Relaxed structures from a DFT study of Sc on Zr's site in HfZrO4 (Cmmm)

They can include metastable forms and reference structures, such as a clean host or a free molecule. Learned potentials proposed many of the starting structures, and made any amorphous part.

A periodic cell (Hf12O48ScZr11, charge -1), relaxed in r2SCAN:
72
Lattice="6.855 -6.8707 0 -6.855 -6.8707 0 0 0 -9.7154" pbc="T T T"
Hf -3.425 -10.28 -9.703
Hf -3.427 -3.466 -9.701
O -0.002 -12.415 -8.1
Zr 0.002 -10.306 -8.099
O -3.427 -8.997 -8.101
O 3.431 -8.985 -8.1
O 0.007 -8.197 -8.101
Sc -3.427 -6.875 -8.101
Zr 3.429 -6.873 -8.099
O 0.007 -5.545 -8.102
O 3.431 -4.76 -8.101
O -3.427 -4.749 -8.1
Zr 0.003 -3.437 -8.099
O -0.002 -1.329 -8.1
Hf -3.425 -10.279 -6.497
O -1.341 -10.305 -6.481
O 1.346 -10.31 -6.48
Hf -6.824 -6.871 -6.482
O -4.782 -6.872 -6.463
O -2.07 -6.87 -6.464
Hf -0.028 -6.87 -6.483
O 2.08 -6.871 -6.481
O 4.78 -6.873 -6.481
Hf -3.427 -3.467 -6.498
O -1.343 -3.439 -6.482
O 1.344 -3.435 -6.481
O -0.006 -12.416 -4.86
Zr 0.001 -10.306 -4.862
O -3.427 -8.992 -4.855
O 3.428 -8.987 -4.866
O 0.01 -8.197 -4.86
Zr -3.426 -6.875 -4.892
Zr 3.43 -6.873 -4.867
O 0.008 -5.545 -4.86
O -3.425 -4.754 -4.857
O 3.429 -4.759 -4.866
Zr 0.002 -3.436 -4.862
O -0.006 -1.327 -4.859
O -1.342 -10.307 -3.241
O 1.346 -10.308 -3.241
Hf 3.429 -10.297 -3.242
Hf -6.841 -6.871 -3.241
O -4.777 -6.871 -3.242
O -2.075 -6.872 -3.242
Hf -0.01 -6.872 -3.241
O 2.08 -6.871 -3.241
O 4.778 -6.873 -3.241
O -1.343 -3.436 -3.241
O 1.344 -3.438 -3.241
Hf 3.43 -3.447 -3.242
O -0.006 -12.416 -1.623
Zr 0.002 -10.306 -1.621
O -3.426 -8.991 -1.628
O 3.427 -8.987 -1.618
O 0.01 -8.197 -1.623
Zr -3.427 -6.873 -1.593
Zr 3.429 -6.873 -1.617
O 0.008 -5.545 -1.623
O -3.425 -4.753 -1.628
O 3.429 -4.759 -1.617
Zr 0.001 -3.435 -1.621
O -0.006 -1.327 -1.624
O -1.342 -10.303 -0.004
O 1.346 -10.309 -0.004
Hf -6.826 -6.871 -0.002
O -4.784 -6.872 -0.023
O -2.068 -6.871 -0.023
Hf -0.026 -6.87 -0.001
O 2.08 -6.872 -0.002
O 4.778 -6.874 -0.002
O -1.343 -3.44 -0.002
O 1.345 -3.435 -0.004

A periodic cell (Hf12O48ScZr11, charge +1), relaxed in r2SCAN with forces of up to 0.20 eV/Å left:
72
Lattice="6.855 -6.8707 0 -6.855 -6.8707 0 0 0 -9.7154" pbc="T T T"
O -1.396 -10.26 -9.69
O 1.326 -10.26 -9.71
Hf 3.407 -10.239 -9.706
Hf 0.017 -6.869 -9.708
O 4.778 -6.864 -9.704
Hf 6.776 -6.943 -9.686
O 2.113 -6.824 -9.707
O -1.37 -3.41 -9.709
O -4.655 -7.331 -9.563
O -3.998 -8.462 -8.82
O 0.06 -12.433 -8.13
Zr -0.009 -10.31 -8.095
O 3.417 -8.921 -8.072
O 0.029 -8.194 -8.092
Zr 3.417 -6.836 -8.07
O 0.004 -5.555 -8.069
O -3.463 -4.673 -8.114
O 3.418 -4.618 -8.101
Zr -0.005 -3.456 -8.102
O -0.03 -1.342 -8.061
Sc -3.242 -6.652 -8.022
O -1.398 -10.275 -6.492
O 1.325 -10.301 -6.467
Hf 3.408 -10.301 -6.474
Hf -6.774 -6.862 -6.471
O -4.729 -6.85 -6.484
Hf 0.03 -6.883 -6.46
O 4.805 -6.804 -6.486
O -1.36 -3.446 -6.479
O 1.362 -3.415 -6.479
O -2.034 -6.91 -6.427
O 2.13 -6.827 -6.446
Hf 3.403 -3.618 -6.304
O -3.436 -9.021 -4.876
Zr -3.449 -6.886 -4.893
O 0.033 -5.546 -4.854
O -3.442 -4.768 -4.867
Zr -0.028 -3.433 -4.858
O 0.023 -12.415 -4.846
Zr -0.015 -10.306 -4.847
O 3.432 -9.007 -4.831
O 0.038 -8.205 -4.847
Zr 3.524 -6.959 -4.842
O 3.428 -4.809 -4.793
O 0.014 -1.313 -4.843
O -2.037 -6.876 -3.254
O 2.127 -6.881 -3.251
O -1.378 -3.471 -3.25
Hf -3.451 -10.266 -3.208
O -1.36 -10.333 -3.225
O 1.324 -10.317 -3.227
Hf -6.789 -6.862 -3.212
O -4.724 -6.872 -3.208
Hf 0.059 -6.872 -3.244
O 4.817 -6.846 -3.204
Hf -3.458 -3.496 -3.227
O 1.33 -3.426 -3.24
O -3.404 -8.964 -1.673
Zr -3.258 -6.862 -1.653
Zr -0.019 -10.306 -1.604
O 3.427 -8.977 -1.645
O 0.022 -8.198 -1.615
Zr 3.422 -6.891 -1.63
O 0.015 -5.559 -1.637
O -3.485 -4.772 -1.566
O 3.407 -4.743 -1.629
Zr -0.041 -3.46 -1.629
O -0.004 -1.336 -1.619
O 0.108 -12.444 -1.534
Hf 3.371 -3.453 -0.085
O -2.022 -6.781 -0.016
O 1.298 -3.537 -0.035

A periodic cell (Hf12O48ScZr11, charge +1), relaxed in r2SCAN with forces of up to 0.17 eV/Å left:
72
Lattice="6.855 -6.8707 0 -6.855 -6.8707 0 0 0 -9.7154" pbc="T T T"
Hf -3.415 -10.275 -9.699
O 1.361 -10.287 -9.695
Hf -0.081 -6.882 -9.687
O 2.013 -6.868 -9.699
Hf -3.405 -3.447 -9.702
O -1.325 -3.407 -9.688
O 1.347 -3.443 -9.711
Hf 6.625 -7.08 -9.617
O -0.024 -12.487 -8.136
Zr 0.003 -10.37 -8.094
O -3.445 -8.954 -8.109
O 3.434 -8.967 -8.093
O -0.037 -8.234 -8.099
Zr 3.343 -6.854 -8.065
O -0.022 -5.601 -8.069
O -3.433 -4.759 -8.109
O 3.418 -4.745 -8.089
Zr 0.023 -3.523 -8.077
Sc -3.238 -6.849 -7.95
O 0.043 -1.375 -8.042
Hf -3.421 -10.264 -6.482
O -1.335 -10.34 -6.473
O 1.335 -10.344 -6.464
Hf 0.02 -6.962 -6.453
O -4.755 -6.854 -6.492
O 4.788 -6.854 -6.506
Hf -6.807 -6.84 -6.472
Hf -3.424 -3.451 -6.491
O -1.337 -3.471 -6.48
O 1.356 -3.46 -6.463
O -2.034 -6.88 -6.407
O 2.087 -6.88 -6.43
O 3.461 -8.958 -4.875
Zr -3.472 -6.852 -4.883
Zr 3.518 -6.845 -4.856
O 0.009 -5.582 -4.866
Zr -0.001 -3.497 -4.864
O -0.005 -1.358 -4.884
O -0.001 -12.467 -4.813
Zr -0.008 -10.354 -4.837
O -3.391 -8.977 -4.839
O -0.018 -8.236 -4.817
O -3.425 -4.742 -4.845
O 3.441 -4.742 -4.848
O -4.785 -6.914 -3.281
Hf 0.014 -6.856 -3.257
O 2.075 -6.864 -3.276
O -2.082 -6.847 -3.252
Hf 0.011 -0.161 -3.29
O -1.319 -10.399 -3.161
Hf -3.424 -10.301 -3.226
O 1.359 -10.306 -3.237
Hf 3.452 -10.257 -3.247
O 4.803 -6.824 -3.174
O -1.327 -3.428 -3.248
O 1.347 -3.437 -3.235
Zr -3.367 -6.818 -1.703
Zr 0.067 -10.195 -1.599
O 3.406 -8.953 -1.612
O -3.462 -8.937 -1.597
O 0.001 -8.184 -1.618
Zr 3.315 -6.85 -1.623
O -0.03 -5.572 -1.607
O -3.334 -4.716 -1.647
O 3.388 -4.745 -1.609
Zr 0.008 -3.48 -1.614
O -0.082 -1.367 -1.608
O 0.409 -12.521 -1.479
O -5.314 -6.279 -0.713
O -1.322 -10.356 -0.033
O -2.17 -6.871 -0.02
O 4.688 -6.83 -0.012

A periodic cell (Hf24O96ScZr23, charge -1), relaxed in r2SCAN with forces of up to 0.10 eV/Å left:
144
Lattice="-13.71 0 0 -6.855 -6.8707 9.7154 -6.855 6.8707 9.7154" pbc="T T T"
Hf -13.685 0 0.001
Hf -6.88 0 0.002
O -4.771 0 0
O -2.084 -0.001 0
Sc -10.283 -0.001 1.619
Zr -3.428 0 1.619
O -15.794 0 3.238
Hf -13.685 0 3.237
Hf -6.88 0 3.237
O -4.771 0 3.238
O -11.643 -0.001 3.256
O -8.922 -0.001 3.256
Zr -10.283 -0.001 4.81
Zr -3.427 0 4.848
Zr -13.712 -3.434 4.858
Zr -6.853 -3.434 4.858
O -10.283 -2.119 4.861
O -3.428 -2.113 4.856
O -13.719 -1.327 4.863
O -6.846 -1.327 4.863
O -13.719 1.326 4.863
O -6.846 1.326 4.863
O -10.283 2.118 4.862
O -3.427 2.113 4.856
Zr -13.712 3.434 4.858
Zr -6.853 3.434 4.858
Hf -17.138 -3.43 6.485
O -15.056 -3.434 6.479
O -12.364 -3.437 6.475
Hf -10.283 -3.441 6.469
O -8.201 -3.437 6.474
O -5.509 -3.434 6.479
O -15.79 0 6.475
Hf -13.706 0 6.476
O -11.633 0 6.475
O -8.932 0 6.475
Hf -6.859 0 6.476
O -4.775 0 6.475
Hf -17.138 3.43 6.485
O -15.056 3.434 6.479
O -12.364 3.436 6.475
Hf -10.283 3.44 6.469
O -8.201 3.437 6.475
O -5.509 3.434 6.479
O -13.701 -5.545 8.09
O -6.864 -5.545 8.091
O -17.137 -4.752 8.092
O -10.283 -4.758 8.098
Zr -13.708 -3.437 8.096
Zr -6.857 -3.437 8.096
O -17.138 -2.11 8.096
O -10.283 -2.114 8.092
O -13.71 -1.324 8.097
O -6.855 -1.324 8.097
Zr -17.138 0 8.092
Zr -10.283 0 8.078
O -13.71 1.323 8.097
O -6.856 1.323 8.097
O -17.137 2.109 8.096
O -10.283 2.113 8.092
Zr -13.708 3.437 8.095
Zr -6.857 3.436 8.095
O -17.138 4.752 8.092
O -10.283 4.757 8.098
O -13.701 5.544 8.09
O -6.864 5.544 8.09
Hf -17.138 -3.458 9.732
O -19.225 -3.433 9.713
O -15.05 -3.433 9.713
O -12.363 -3.432 9.715
Hf -10.283 -3.433 9.712
O -8.203 -3.432 9.714
O -18.486 0 9.714
O -15.789 0 9.714
Hf -13.708 0 9.715
O -11.628 0 9.713
O -8.937 0 9.713
Hf -6.857 0 9.715
O -19.225 3.432 9.713
O -15.05 3.433 9.713
O -12.363 3.431 9.715
Hf -10.283 3.433 9.712
O -8.203 3.432 9.714
Hf -17.138 3.457 9.732
O -20.574 -5.545 11.334
O -13.702 -5.545 11.335
O -10.283 -4.753 11.334
O -17.138 -4.741 11.334
Zr -20.565 -3.439 11.334
Zr -13.71 -3.439 11.334
O -17.137 -2.106 11.335
O -10.283 -2.112 11.335
O -20.567 -1.323 11.334
O -13.708 -1.323 11.334
Zr -17.137 -0.001 11.334
Zr -10.283 0 11.334
O -20.567 1.323 11.334
O -13.708 1.323 11.334
O -17.137 2.105 11.334
O -10.282 2.111 11.335
Zr -20.565 3.439 11.334
Zr -13.71 3.439 11.334
O -17.138 4.74 11.335
O -10.283 4.753 11.335
O -20.573 5.545 11.334
O -13.702 5.544 11.335
Hf -17.138 -3.458 12.937
Hf -17.138 3.457 12.937
O -21.913 -3.432 12.954
O -19.225 -3.433 12.956
O -15.05 -3.433 12.956
O -12.363 -3.432 12.954
Hf -10.283 -3.433 12.957
O -22.647 0 12.956
Hf -20.567 0 12.954
O -18.486 0 12.954
O -15.789 0 12.955
Hf -13.708 0 12.954
O -11.628 0 12.956
O -21.912 3.431 12.954
O -19.225 3.432 12.956
O -15.05 3.433 12.956
O -12.363 3.431 12.954
Hf -10.283 3.433 12.957
O -23.993 -2.114 14.577
O -17.138 -2.11 14.573
O -20.566 -1.324 14.571
O -13.709 -1.324 14.572
Zr -23.992 0 14.59
Zr -17.137 -0.001 14.577
O -20.566 1.323 14.572
O -13.71 1.324 14.572
O -23.992 2.113 14.577
O -17.137 2.109 14.573
O -22.643 0 16.194
Hf -20.569 0 16.193
O -18.485 0 16.194
O -15.79 0 16.194
Hf -13.706 0 16.193
O -11.633 0 16.194
Zr -17.138 0 17.821
Zr -23.993 -0.001 17.859
O -25.353 0 19.413
O -22.633 -0.001 19.414

A periodic cell (Hf24O96ScZr23, charge +1), relaxed in r2SCAN:
144
Lattice="-13.71 0 0 -6.855 -6.8707 9.7154 -6.855 6.8707 9.7154" pbc="T T T"
O -4.75 0.002 0.003
Zr -3.429 -0.017 1.647
Sc -10.113 0.213 1.694
O -15.763 0.001 3.23
Hf -13.638 -0.006 3.236
O -11.586 0.003 3.236
Hf -6.833 -0.007 3.245
O -4.752 -0.02 3.247
O -8.896 -0.055 3.279
Zr -10.292 -0.015 4.834
O -10.287 2.107 4.841
O -3.426 2.1 4.825
Zr -6.855 3.427 4.848
Zr -13.728 -3.429 4.86
Zr -6.859 -3.433 4.862
O -10.288 -2.153 4.872
O -17.129 -2.129 4.866
O -13.698 -1.323 4.861
O -6.834 -1.337 4.862
Zr -17.098 -0.015 4.854
O -13.688 1.32 4.853
O -6.845 1.316 4.857
Zr -13.71 3.429 4.854
Hf -17.153 3.436 6.412
O -8.223 3.418 6.45
Hf -17.143 -3.459 6.475
O -15.06 -3.453 6.482
O -8.198 -3.457 6.5
O -12.357 -3.426 6.476
O -5.511 -3.448 6.469
O -15.778 0.01 6.482
Hf -13.697 0.01 6.48
O -11.62 -0.008 6.484
O -8.931 -0.025 6.478
Hf -6.851 -0.014 6.473
O -4.76 0.003 6.469
O -15.064 3.426 6.458
O -12.376 3.435 6.488
Hf -10.299 3.398 6.483
O -5.524 3.426 6.47
Hf -10.28 -3.401 6.563
O -17.109 4.762 7.997
O -13.667 -5.54 8.079
O -17.182 -4.773 8.133
O -10.279 -4.766 8.116
Zr -6.832 -3.455 8.107
Zr -13.699 -3.429 8.097
O -17.131 -2.103 8.072
O -10.278 -2.11 8.134
O -13.709 -1.314 8.099
O -6.831 -1.343 8.099
Zr -17.137 -0.011 8.081
Zr -10.268 0.011 8.09
O -13.718 1.337 8.101
O -6.881 1.297 8.087
O -17.152 2.123 8.051
O -10.283 2.109 8.104
Zr -13.743 3.449 8.093
Zr -6.902 3.399 8.076
O -10.285 4.749 8.089
O -6.857 5.52 8.091
O -13.71 5.56 8.089
O -6.733 -5.594 8.168
Hf -17.196 3.418 9.583
Hf -13.692 -6.853 9.717
O -15.738 -6.779 9.69
Hf -10.276 -3.45 9.745
O -8.19 -3.462 9.715
O -19.206 -3.395 9.719
Hf -17.129 -3.376 9.716
O -15.052 -3.421 9.707
O -12.359 -3.437 9.72
Hf -20.561 -0.02 9.713
O -18.472 0.043 9.715
O -15.795 0.048 9.716
Hf -13.701 0.01 9.717
O -11.624 0.008 9.715
O -8.926 -0.005 9.716
O -19.267 3.325 9.666
O -12.392 3.437 9.711
Hf -10.305 3.439 9.722
O -8.222 3.439 9.722
O -15.113 3.504 9.731
O -8.925 6.836 9.72
Hf -6.934 6.786 9.737
O -18.369 6.397 9.853
O -17.715 5.277 10.603
O -20.49 -5.581 11.293
O -10.275 -4.774 11.334
O -17.155 -4.671 11.315
Zr -20.551 -3.452 11.333
Zr -13.709 -3.427 11.332
O -10.274 -2.114 11.333
O -17.13 -2.042 11.344
O -20.545 -1.334 11.338
O -13.715 -1.311 11.338
Zr -10.268 0.003 11.323
Zr -17.136 0.056 11.327
O -20.563 1.306 11.338
O -13.72 1.336 11.338
O -10.291 2.111 11.333
O -17.146 2.28 11.327
Zr -20.567 3.404 11.322
Zr -13.73 3.446 11.33
O -10.293 4.751 11.34
O -13.697 5.555 11.327
O -13.704 -5.543 11.351
O -20.59 5.513 11.356
O -21.902 -3.453 12.942
Hf -17.14 -3.419 12.948
O -15.061 -3.426 12.948
O -12.362 -3.433 12.946
Hf -10.278 -3.445 12.936
O -11.623 0.009 12.945
O -15.111 3.489 12.943
O -19.213 -3.428 12.955
O -22.638 0.002 12.955
Hf -20.558 -0.009 12.955
Hf -13.698 0.007 12.956
O -18.457 0.061 12.966
O -15.786 0.064 12.95
O -21.911 3.411 12.952
O -12.383 3.429 12.953
Hf -10.289 3.427 12.954
O -19.198 3.458 12.951
Hf -17.159 3.262 13.149
O -10.282 -2.111 14.541
O -17.137 -2.124 14.584
O -20.54 -1.325 14.571
O -13.7 -1.318 14.577
Zr -17.09 -0.079 14.584
Zr -10.299 0 14.553
O -20.542 1.327 14.569
O -13.701 1.324 14.583
O -10.286 2.104 14.572
O -17.13 2.067 14.663
O -22.609 0.009 16.169
Hf -20.513 0.008 16.182
O -18.452 -0.019 16.186
O -15.759 0.004 16.212
Hf -13.658 -0.008 16.206
O -11.586 0 16.21
Zr -23.833 -0.008 17.779
Zr -17.141 -0.015 17.808

A periodic cell (Hf12O48ScZr11, charge +1), relaxed in HSE06 with forces of up to 0.60 eV/Å left:
72
Lattice="6.855 -6.8707 0 -6.855 -6.8707 0 0 0 -9.7154" pbc="T T T"
O -1.387 -10.259 -9.69
O 1.314 -10.263 -9.709
Hf 3.408 -10.241 -9.705
Hf 0.016 -6.869 -9.709
O 4.764 -6.861 -9.705
Hf 6.766 -6.942 -9.683
O 2.126 -6.825 -9.708
O -1.356 -3.411 -9.711
O -4.642 -7.335 -9.558
O -4.005 -8.446 -8.812
O 0.056 -12.427 -8.129
Zr -0.009 -10.31 -8.096
O 3.416 -8.915 -8.072
O 0.026 -8.201 -8.092
Zr 3.417 -6.842 -8.07
O 0.003 -5.547 -8.07
O -3.463 -4.676 -8.111
O 3.418 -4.624 -8.104
Zr -0.009 -3.454 -8.1
O -0.038 -1.349 -8.063
Sc -3.249 -6.65 -8.02
O -1.389 -10.273 -6.494
O 1.312 -10.301 -6.468
Hf 3.409 -10.299 -6.472
Hf -6.773 -6.865 -6.471
O -4.717 -6.85 -6.475
Hf 0.028 -6.883 -6.459
O 2.14 -6.826 -6.45
O 4.79 -6.805 -6.483
O -1.347 -3.447 -6.475
O 1.353 -3.414 -6.482
O -2.045 -6.91 -6.431
Hf 3.403 -3.617 -6.311
O -3.435 -9.016 -4.882
Zr -3.444 -6.886 -4.895
O 0.035 -5.536 -4.855
O -3.439 -4.774 -4.864
Zr -0.026 -3.431 -4.858
O 0.023 -12.409 -4.845
Zr -0.014 -10.307 -4.848
O 3.433 -8.996 -4.831
O 0.039 -8.213 -4.847
Zr 3.518 -6.957 -4.842
O 3.429 -4.812 -4.804
O 0.013 -1.319 -4.841
Hf -3.449 -10.267 -3.215
O -1.346 -10.333 -3.226
O 1.313 -10.318 -3.227
Hf -6.788 -6.863 -3.211
O -4.708 -6.875 -3.208
O -2.049 -6.878 -3.249
Hf 0.062 -6.871 -3.247
O 2.139 -6.879 -3.248
O 4.803 -6.848 -3.207
Hf -3.457 -3.493 -3.227
O -1.363 -3.47 -3.248
O 1.321 -3.427 -3.24
O -3.397 -8.964 -1.675
Zr -3.253 -6.87 -1.651
Zr -0.017 -10.307 -1.603
O 3.428 -8.969 -1.643
O 0.021 -8.205 -1.617
Zr 3.422 -6.89 -1.633
O 0.015 -5.552 -1.639
O -3.482 -4.784 -1.567
O 3.408 -4.747 -1.628
Zr -0.036 -3.46 -1.629
O -0.001 -1.342 -1.613
O 0.105 -12.44 -1.533
Hf 3.369 -3.453 -0.085
O -2.034 -6.781 -0.017
O 1.288 -3.532 -0.031

A periodic cell (Hf12O48ScZr11, charge -1), relaxed in HSE06 with forces of up to 0.12 eV/Å left:
72
Lattice="6.855 -6.8707 0 -6.855 -6.8707 0 0 0 -9.7154" pbc="T T T"
Hf -3.426 -10.282 -9.707
Hf -3.425 -3.463 -9.708
O -0.004 -12.409 -8.1
Zr 0.001 -10.307 -8.1
O -3.426 -8.996 -8.099
O 3.428 -8.98 -8.1
O 0.006 -8.205 -8.099
Sc -3.427 -6.872 -8.099
Zr 3.428 -6.874 -8.101
O 0.007 -5.539 -8.099
O 3.43 -4.766 -8.1
O -3.427 -4.747 -8.1
Zr 0.001 -3.435 -8.1
O -0.002 -1.333 -8.099
Hf -3.426 -10.283 -6.493
O -1.329 -10.305 -6.478
O 1.332 -10.309 -6.478
Hf -6.823 -6.872 -6.482
O -4.772 -6.873 -6.456
O -2.08 -6.873 -6.457
Hf -0.029 -6.871 -6.48
O 2.093 -6.872 -6.482
O 4.766 -6.872 -6.481
Hf -3.425 -3.464 -6.491
O -1.328 -3.439 -6.478
O 1.332 -3.435 -6.478
O -0.007 -12.409 -4.859
Zr 0.003 -10.307 -4.86
O -3.426 -8.984 -4.853
O 3.429 -8.976 -4.862
O 0.009 -8.206 -4.858
Zr -3.425 -6.87 -4.89
Zr 3.429 -6.873 -4.87
O 0.009 -5.538 -4.858
O -3.426 -4.76 -4.852
O 3.43 -4.768 -4.863
Zr 0.001 -3.436 -4.86
O -0.005 -1.334 -4.858
O -1.332 -10.307 -3.243
O 1.334 -10.309 -3.242
Hf 3.429 -10.295 -3.241
Hf -6.844 -6.872 -3.242
O -4.768 -6.872 -3.242
O -2.084 -6.874 -3.243
Hf -0.008 -6.872 -3.241
O 2.096 -6.871 -3.242
O 4.762 -6.871 -3.242
O -1.331 -3.436 -3.242
O 1.335 -3.436 -3.243
Hf 3.429 -3.45 -3.242
O -0.006 -12.409 -1.626
Zr 0.002 -10.306 -1.623
O -3.426 -8.985 -1.632
O 3.428 -8.976 -1.623
O 0.009 -8.206 -1.627
Zr -3.425 -6.872 -1.594
Zr 3.428 -6.873 -1.614
O 0.009 -5.538 -1.627
O -3.426 -4.761 -1.632
O 3.43 -4.768 -1.621
Zr 0.001 -3.436 -1.623
O -0.005 -1.334 -1.627
O -1.329 -10.305 -0.006
O 1.332 -10.31 -0.006
Hf -6.823 -6.872 -0.002
O -4.77 -6.872 -0.027
O -2.081 -6.873 -0.026
Hf -0.03 -6.871 -0.003
O 2.091 -6.872 -0.002
O 4.767 -6.872 -0.003
O -1.328 -3.439 -0.006
O 1.332 -3.434 -0.006

A periodic cell (Hf12O48ScZr11, net moment 1 μB), relaxed in HSE06 with forces of up to 0.28 eV/Å left:
72
Lattice="6.855 -6.8707 0 -6.855 -6.8707 0 0 0 -9.7154" pbc="T T T"
Hf -3.433 -10.276 -9.709
O -1.336 -10.303 -9.714
O 4.775 -6.873 -9.696
Hf -3.433 -3.469 -9.708
O -1.336 -3.442 -9.714
Sc -3.315 -6.874 -8.161
O 0.01 -12.418 -8.08
Zr 0.002 -10.299 -8.102
O -3.446 -8.977 -8.082
O 3.418 -8.979 -8.107
O 0.009 -8.2 -8.103
Zr 3.372 -6.873 -8.12
O 0.009 -5.544 -8.103
O -3.446 -4.768 -8.082
O 3.418 -4.766 -8.107
Zr 0.003 -3.444 -8.102
O 0.01 -1.326 -8.08
Hf -3.427 -10.301 -6.497
O -1.332 -10.312 -6.479
O 1.33 -10.296 -6.48
O -4.789 -6.873 -6.472
O -2.082 -6.872 -6.457
Hf -0.021 -6.871 -6.482
O 2.078 -6.872 -6.477
O 4.708 -6.872 -6.485
Hf 6.701 -6.871 -6.484
Hf -3.427 -3.446 -6.497
O -1.332 -3.433 -6.479
O 1.33 -3.449 -6.48
O 0.011 -12.419 -4.882
Zr 0.003 -10.3 -4.861
O -3.457 -8.957 -4.879
O 3.424 -8.98 -4.857
O 0.006 -8.201 -4.854
Zr 3.391 -6.873 -4.85
O 0.006 -5.543 -4.854
O -3.457 -4.788 -4.879
O 3.424 -4.765 -4.858
Zr 0.004 -3.443 -4.861
O 0.012 -1.325 -4.883
Zr -3.278 -6.874 -4.787
O -1.339 -10.302 -3.252
O -4.74 -6.872 -3.254
O 4.781 -6.872 -3.263
O -1.34 -3.442 -3.252
O 1.33 -10.314 -3.241
Hf 3.421 -10.298 -3.235
Hf -6.818 -6.872 -3.243
O -2.051 -6.872 -3.204
Hf 0.042 -6.872 -3.229
O 2.113 -6.872 -3.221
O 1.33 -3.431 -3.241
Hf 3.421 -3.448 -3.235
O 0.004 -12.413 -1.626
Zr -0.011 -10.309 -1.624
O -3.428 -8.979 -1.63
O 3.436 -8.982 -1.623
O 0.022 -8.208 -1.626
Zr -3.456 -6.873 -1.581
Zr 3.493 -6.873 -1.615
O 0.021 -5.536 -1.626
O -3.428 -4.767 -1.63
O 3.436 -4.763 -1.623
Zr -0.011 -3.436 -1.624
O 0.003 -1.331 -1.626
O 1.327 -10.317 -0.008
Hf -6.811 -6.872 -0.003
O -4.753 -6.873 -0.006
O -2.063 -6.873 -0.049
Hf -0.005 -6.872 -0.014
O 2.102 -6.872 -0.029
O 1.327 -3.427 -0.008

A periodic cell (Hf12O48ScZr11, charge +1), relaxed in DD-RSH-CAM with forces of up to 0.36 eV/Å left:
72
Lattice="6.855 -6.8707 0 -6.855 -6.8707 0 0 0 -9.7154" pbc="T T T"
O -1.379 -10.263 -9.692
O 1.311 -10.274 -9.706
Hf 3.414 -10.25 -9.706
Hf 0.013 -6.868 -9.708
O 4.757 -6.864 -9.701
Hf 6.751 -6.941 -9.687
O 2.128 -6.834 -9.707
O -1.348 -3.409 -9.71
O -4.63 -7.33 -9.563
O -4.004 -8.42 -8.823
O 0.047 -12.434 -8.126
Zr -0.012 -10.311 -8.094
O 3.418 -8.918 -8.077
O 0.017 -8.202 -8.092
Zr 3.411 -6.851 -8.067
O 0.002 -5.546 -8.074
O -3.451 -4.667 -8.106
O 3.417 -4.614 -8.106
Zr -0.006 -3.454 -8.099
O -0.039 -1.345 -8.065
Sc -3.264 -6.644 -8.029
O -1.382 -10.284 -6.488
O 1.31 -10.301 -6.469
Hf 3.413 -10.295 -6.472
Hf -6.776 -6.864 -6.464
Hf 0.016 -6.881 -6.467
O -4.718 -6.842 -6.46
O 2.136 -6.832 -6.455
O 4.776 -6.816 -6.48
O -1.336 -3.444 -6.471
O 1.352 -3.421 -6.479
O -2.055 -6.895 -6.436
Hf 3.408 -3.623 -6.314
O -3.432 -9.021 -4.882
Zr -3.444 -6.884 -4.894
O 0.034 -5.543 -4.853
O -3.434 -4.766 -4.864
Zr -0.02 -3.433 -4.853
O 0.019 -12.411 -4.842
Zr -0.008 -10.309 -4.846
O 3.435 -8.996 -4.831
O 0.037 -8.208 -4.848
Zr 3.509 -6.956 -4.845
O 3.431 -4.811 -4.806
O 0.013 -1.32 -4.841
Hf -3.44 -10.269 -3.217
O -1.336 -10.329 -3.228
O 1.315 -10.318 -3.227
Hf -6.79 -6.865 -3.212
O -4.707 -6.877 -3.213
O -2.052 -6.878 -3.244
Hf 0.059 -6.873 -3.241
O 2.14 -6.883 -3.242
O 4.79 -6.862 -3.21
Hf -3.449 -3.493 -3.224
O -1.351 -3.466 -3.245
O 1.323 -3.429 -3.238
O -3.385 -8.97 -1.68
Zr -3.252 -6.873 -1.657
Zr -0.014 -10.306 -1.604
O 3.425 -8.971 -1.637
O 0.02 -8.204 -1.615
Zr 3.42 -6.891 -1.63
O 0.019 -5.553 -1.637
O -3.468 -4.782 -1.572
O 3.407 -4.744 -1.625
Zr -0.029 -3.461 -1.625
O -0.004 -1.342 -1.61
O 0.08 -12.442 -1.541
Hf 3.371 -3.45 -0.091
O -2.035 -6.776 -0.027
O 1.29 -3.516 -0.029
